DFT results

compound  symmetry  system  method  volume [Å³ per atom]  measured
Ta₃Mo₃Sb₂  R32, #155  -  TM  17.1  -
SiC  P4₂/mnm, #136  uniaxially strained by -3% along [100]  PBEsol  10.6  unstrained SiC (R3m): volume 10.35 Å³/atom (diffraction)
ZrSnPt₃Se₁₀  P3m1, #156  -  HSE06+D3(BJ)  21.1  -
Lu2CuAu  Fm-3m  -  vdW-DF-C09  19.8  -
La2Sn2S3OCl2  Pm  -  PBEsol  28.3  -
V₂Rh₃  Immm, #71  under 4 GPa pressure  HSE06  13.1  -
CaLa  P3̄m1, #164  -  r2SCAN-L  40.0  -
3R graphite (C)  -  biaxial ε∥ = -2.4%, (0001) plane  r2SCAN+rVV10  8.3  unstrained C (R-3m): volume 8.74 Å³/atom (diffraction)